DFT results

MgCrO4 (Cmcm, no. 63) (lattice fixed to that of MgMoO4) was studied in vdW-DF-cx, where its computed E_g (direct) equals 2.438 eV.
Within PBEsol, InGaAl4P6 (P3m1, no. 156) (-3% biaxial strain in (0001), no Poisson relaxation) is found to have a frequency of the lowest Γ-point optical mode (negative values denote imaginary frequencies) of 41.08 cm^-1, a ⟨ε_∞⟩ of 8.948, an orientationally averaged refractive index in the long-wavelength limit of 2.991 and an extraordinary minus ordinary refractive index of 0.052.
WRu3Co2 (P-6m2, no. 187) was studied in HSE06 (remark: doubtful), where its frequency of the lowest Γ-point optical mode (negative values denote imaginary frequencies) equals -77.85 cm^-1.
Within Stillinger-Weber (force field), Zn6SeSTe4 (I222, no. 23) ((010) biaxial strain, ε = -1.6%) (remark: doubtful: it relaxed to a cell whose proportions differ from the given one's by over 8%; without LO-TO splitting) is found to have an ω_max(Γ) of 393 cm^-1.
Within MACE-MPA-0 (machine-learned potential), AlB2-type CrB2 (P6/mmm, no. 191) is found to have a mean atomic volume of 8 Å³ per atom. When it is measured, the volume is 7.82 Å³/atom (diffraction).
Within LDA, NbIr3 (R-3m) is found to have a mean atomic volume of 14 Å³ per atom. Measurements on NbIr3 (Pm-3m) find a volume of 14.72 Å³/atom (diffraction).
Within HSE06, Ta5Nb (P4/mmm) is found to have a bulk modulus B of 200 GPa.
Within PBEsol, PdCu2 (Fd-3m, no. 227) is found to have a mean atomic volume of 12 Å³ per atom.
Within r2SCAN, Ta8Ni3C (P422, no. 89) is found to have a mean atomic volume of 15 Å³ per atom.
Al3BN2P2 (Cm, no. 8) was studied in SG4, where its computed E_g (direct) equals 0.297 eV.
Within AM05+U, Na2S3 (Fdd2, no. 43) is found to have a computed E_g (direct) of 1.863 eV.
LiBaAs (P-6m2, no. 187) was studied in PBEsol, where its computed band gap equals 0.5 eV.
Within r2SCAN, Cu2HgGeSe3Te (Cm, no. 8) is found to have a mean atomic volume of 25 Å³ per atom.
Within PBEsol, FePtNi (I4mm) (+0.8% biaxial strain in the (110) plane) is found to have a mean atomic volume of 12 Å³ per atom.
AgAl4 (R-3m, no. 166) (+2% strain applied along the [11-20] axis) was studied in LDA, where its mean atomic volume equals 16 Å³ per atom.
ZnI2 (P-3m1, no. 164) was studied in BEEF-vdW (remark: without LO-TO splitting), where its ω_max(Γ) equals 147 cm^-1.
Within r2SCAN, Nb6CN5 (P-6m2, no. 187) is found to have a ΔH_f of -1.2 eV per atom.
Within r2SCAN, Nb5Mn (Cmmm, no. 65) is found to have a density of 8.583 g/cm³, an average distance from each atom to its closest neighbor of 2.696 Å, a lattice parameter a of 4.647 Å, a lattice constant b of 13.48 Å, a lattice parameter c of 3.210 Å and a mean distance between the manganese site and the 8 closest atoms of 2.734 Å.
Within PET-OMat-S (machine-learned potential), YTlSe2 (P63/mmc, no. 194) (remark: without LO-TO splitting) is found to have an ω_max(Γ) of 218 cm^-1.
BaPdP (P63/mmc, no. 194) was studied in HSE06, where its near-Fermi-level density of states (DOS, window half-width ≈ 0.2 eV) equals 0.346 states/eV per atom, its Voigt–Reuss–Hill shear modulus equals 29.10 GPa, its modulus of elasticity (Hill average) equals 76.91 GPa, its elastic stiffness c11 equals 121.6 GPa, its elastic stiffness c12 equals 76.59 GPa and its elastic stiffness c13 equals 36.28 GPa.
Within HSE06, CaMgHf2O6 (Imm2) is found to have a computed band gap of 5.5 eV.
Within r2SCAN, Cd3Zn3S2Se4 (Cm) is found to have a hole effective mass (harmonic mean over directions) of 0.359 m0.
AgAl4Si (P4/mmm, no. 123) was studied in PET-OMat-S (machine-learned potential), where its elastic stiffness c44 equals 30.98 GPa, its Poisson's ratio (Hill) equals 0.356, its longitudinal wave velocity of the polycrystalline aggregate equals 5.503 km s⁻¹, its transverse wave speed c_T in a polycrystalline solid equals 2.605 km s⁻¹ and its θ_D from elastic constants equals 330.1 K.
SrAg2Te2 (P-3m1, no. 164) was studied in PBEsol (remark: without LO-TO splitting), where its ω_max(Γ) equals 131 cm^-1.
NiAl2 (P-3m1, no. 164) was studied in PBEsol+DMFT, where its computed band gap equals 0.0 eV.
Within PBEsol, Ni2CuZn4 (I4/mmm) is found to have a ΔH_f of -0.1 eV per atom.
La4Ge2Br3Cl (Cm) was studied in r²SCAN0, where its computed band gap equals 1.5 eV.
Within HSE06, WNi6Sn (P4/mmm, no. 123) is found to have a mean atomic volume of 12 Å³ per atom.
Within HSE06, corderoite (Hg3S2Cl2) (I213) is found to have a mean atomic volume of 27 Å³ per atom. In experiments on Hg3S2Cl2 (I213), the volume is 25.52 Å³/atom (diffraction).
Within TM, Sc2AsSe (P4/mmm, no. 123) is found to have a near-Fermi-level density of states (DOS, window half-width ≈ 0.2 eV) of 0.389 states/eV per atom and a mean carrier speed at the Fermi energy of 6.323 10⁵ m/s.
Within HSE06, Hf2Si (I4/mcm, no. 140) ((001) biaxial strain, ε = +2.4%) is found to have an E_strained − E_unstrained of 20.08 meV/atom and a mean in-plane stress σ_∥ (positive = tensile) of 7.012 GPa.
Within rigid-ion Morse (force field), alpha-SrSiO3 ((100) biaxial strain, ε = -1.6%) is found to have a mean atomic volume of 15 Å³ per atom. As measured, unstrained SrSiO3 (C2/c) has a volume of 14.87 Å³/atom (293 K, diffraction).